Simulation summary

rhombohedral silver tantalate (space group R-3c, no. 167) | MS2 | heat of formation: -2.0 eV/atom
cubic AuInZr (space group F-43m, no. 216) | HSE06 | calculated VBM–CBM gap: 0.7 eV
orthorhombic B<sub>3</sub>BeIr (space group Pmn2<sub>1</sub>, no. 31) | PBEsol | bulk modulus B<sub>0</sub>: 288 GPa
BLiP₄Si₂ (space group I4̄, No. 82) | HSE06 | calculated VBM–CBM gap: 1.4 eV
orthorhombic AcLa<sub>2</sub>Po<sub>3</sub> (space group Immm, no. 71) | r2SCAN | cell volume per atom: 38 A^3/atom
rhombohedral AsCl<sub>2</sub>Hf<sub>4</sub>N<sub>4</sub> (space group R-3m, no. 166) | r²SCAN+rVV10 | bulk modulus B<sub>0</sub>: 80 GPa
rhombohedral AcAuO<sub>2</sub> (space group R-3m, no. 166) | r²SCANh (remark: without LO-TO splitting) | highest Γ-point phonon frequency: 639 cm^-1
tetragonal Ca122 (space group I4/mmm, no. 139) | r2SCAN | shear elastic modulus: 23 GPa | elastic modulus: 63 GPa
rhombohedral O<sub>12</sub>VW<sub>6</sub> (space group R-3, no. 148) | r²SCANh | cell volume per atom: 12 A^3/atom
orthorhombic Cs<sub>3</sub>CuPoSiTe<sub>3</sub> (space group P2<sub>1</sub>2<sub>1</sub>2<sub>1</sub>, no. 19) | HSE06 | calculated E<sub>g</sub>^dir: 2.08 eV | volumetric mass density: 4.76 g/cm3
tetragonal ReV<sub>3</sub>W (space group I4mm, no. 107) | r2SCAN | cell volume per atom: 14 A^3/atom
Al2TiO5 (space group Pnma) | r²SCAN, of the electrons alone, at long wavelengths | birefringence: 0.299 | real part of the refractive index: 1.953 [experiment: Al2TiO5 (Cmcm): refractive index = 2.025 (at 589 nm, least principal value)]
Ni2Cr2Ge2O9 (space group P-3c1), (0001) surface | r²SCAN+U | ionization potential (IP): 5.9 eV
HfTaSi (space group I4/mmm) | r2SCAN | volumetric mass density: 12.11 g/cm3 | cohesive energy (E<sub>coh</sub>): 7.03 eV/atom | density of states at the Fermi level: 0.384 per eV per atom
trigonal ordered HgW<sub>1.5</sub>Mo<sub>0.5</sub>Se<sub>4</sub> (space group P-3m1, no. 164), temperature: 600, carriers: electrons, doping: 19 | strained cells' stresses (r²SCAN+rVV10) | P-wave modulus (AMSET input): 80 GPa
orthorhombic AlAsTe (space group Pnma, no. 62) | r²SCAN+rVV10 | heat of formation: -0.4 eV/atom
cubic scandia, temperature: 300 | r2SCAN | r2SCAN BTE lattice thermal conductivity along c at room temperature: 14.22 W/mK [experiment: thermal conductivity = 18 W/(m K) (295 K)]
monoclinic ordered W<sub>0.5</sub>Mo<sub>0.5</sub>O<sub>3</sub> (space group Pc, no. 7), (010) surface | r2SCAN | ionization potential (IP): 8.3 eV
trigonal Au<sub>5</sub>In<sub>8</sub>Rb<sub>2</sub> (space group P-3m1, no. 164), spin-orbit: if heavy | Ziman's formula (on r²SCAN's electron-phonon coupling, with PBEsol's spin-orbit correction) | phonon-limited TCR at room temperature (r2SCAN, including any SOC correction): 0.342 % per K
tetragonal La<sub>6</sub>O<sub>26</sub>Sr<sub>21</sub> (space group I4/mmm, no. 139) | r2SCAN | volumetric mass density: 5.51 g/cm3 | energy relative to competing phases: 76 meV/atom | cohesive energy (E<sub>coh</sub>): 5.43 eV/atom | density of states at the Fermi level: 0.20 per eV per atom
monoclinic C<sub>2</sub>NO<sub>2</sub>Sc<sub>6</sub> (space group C2/m, no. 12) | r2SCAN | volumetric mass density: 3.94 g/cm3 | energy relative to competing phases: 10 meV/atom | cohesive energy (E<sub>coh</sub>): 6.49 eV/atom | density of states at the Fermi level: 0.18 per eV per atom
ZnTe (space group F-43m) | HSE06 | calculated E<sub>g</sub>^dir: 2.24 eV [experiment: band gap = 2.39 eV (2 K)]
layered perovskite Ca<sub>3</sub>O<sub>7</sub>Ti<sub>2</sub> | HSEsol | net spin moment: 0.0 Bohr magnetons per atom
monoclinic Ga<sub>5</sub>P<sub>6</sub>Zn (space group Cm, no. 8) | PBEsol | volumetric mass density: 4.16 g/cm3 | energy relative to competing phases: 46 meV/atom | density of states at the Fermi level: 0.24 per eV per atom
HgIn (space group P4/mmm) | r²SCAN+rVV10 | volumetric mass density: 10.66 g/cm3 | cohesive energy (E<sub>coh</sub>): 1.68 eV/atom | density of states at the Fermi level: 0.418 per eV per atom
hexagonal Cu<sub>3</sub>Mn (space group P6<sub>3</sub>/mmc, no. 194) | r2SCAN | shear elastic modulus: 50 GPa | elastic modulus: 134 GPa
orthorhombic B<sub>5</sub>Nb<sub>5</sub>Ni<sub>2</sub> (space group Cmcm, no. 63) | r2SCAN | bulk modulus B<sub>0</sub>: 268 GPa
hexagonal chromium diboride (space group P6<sub>3</sub>/mmc, no. 194) | r2SCAN | bulk modulus B<sub>0</sub>: 278 GPa [experiment: CrB2 (P6/mmm): bulk modulus = 240.2 GPa (single crystal, 300 K, rectangular parallelepiped resonance)]
RbNb3Se3 (space group P21/m) | r2SCAN (remark: the magnetic order is undecided) | net spin moment: 0.0 Bohr magnetons per atom
ZnHfO3 (space group R-3c) | HSE06 | calculated VBM–CBM gap: 5.2 eV
rhombohedral As<sub>4</sub>O<sub>12</sub>Si<sub>3</sub> (space group R3c, no. 161), (01-12) surface | r²SCAN+rVV10 (remark: may be polar) | E<sub>surf</sub>: 0.7 J m-2
orthorhombic tricopper arsenide (space group Pmmn, no. 59) | r2SCAN | cell volume per atom: 13 A^3/atom [experiment: Cu3As (P-3c1): volume = 13.48 Å³/atom (diffraction)]